First-principles data

HSE06 gives Rb6GeCl8 (R-3) a computed band gap E_g of 5.03 eV. r2SCAN+U+rVV10 gives Fr2NiBr5 (No. 107) a computed band gap E_g of 0.26 eV. r2SCAN predicts that CsAlSnF6 (No. 8) has a computed band gap E_g of 4.96 eV. HSE06 predicts that Cs2ScPu3O12 (No. 166) has a computed band gap E_g of 2.48 eV. HSE06 gives C12H14Br2CuN2 (No. 14) a computed band gap E_g of 2.89 eV. HSE06 predicts that KTl(BH4)2 (No. 166) has a computed band gap E_g of 5.37 eV. r2SCAN gives Y2Ni3GaSn4 (P-4m2) a computed band gap E_g of 0.00 eV. HSE06 predicts that SrSn4Se8 (No. 166) has a computed band gap E_g of 0.00 eV. HSE06 gives SrReF6 (No. 148) a computed band gap E_g of 4.25 eV. r2SCAN+rVV10 gives CaMgPBr (R-3m) a computed band gap E_g of 2.40 eV. HSE06 gives K2Se5S4 (No. 1) a computed band gap E_g of 1.76 eV. HSE06 gives LaAsSe (No. 139) a computed band gap E_g of 0.00 eV. HSE06 predicts that Rb2ZnSbH (P21/m) has a computed band gap E_g of 2.24 eV. HSE06 gives Rb2Cu2HgCl6 (C2/m) a computed band gap E_g of 1.54 eV. HSE06 gives RbTl2TmCl6 (No. 148) (remark: 4f levels left out) a computed band gap E_g of 5.08 eV. HSE06 predicts that CsTl2BiBr6 (R3) has a computed band gap E_g of 3.82 eV. HSE06 predicts that NaCeAgS3 (No. 11) has a computed band gap E_g of 1.68 eV. HSE06 predicts that CsPuVI6 (No. 149) has a computed band gap E_g of 2.56 eV. HSE06 predicts that LaMgCrSnO6 (No. 7) has a computed band gap E_g of 4.09 eV. HSE06 gives Ca2Cr3O8 (No. 2) a computed band gap E_g of 2.12 eV. HSE06 predicts that BaMgHF3 (Cmcm) has a computed band gap E_g of 6.06 eV. HSE06 gives Rb3NdTb2S6 (No. 12) (remark: 4f levels left out) a computed band gap E_g of 3.15 eV. In experiments on Ga2AlN3 (alloy, P63mc), the band gap is 4.09 eV (film, photoluminescence peak). GW (G0W0 from r2SCAN) predicts that Ga2AlN3 (No. 44) has a computed band gap E_g of 4.19 eV. HSE06 predicts that TlCa2AcTe4 (No. 10) has a computed band gap E_g of 1.09 eV.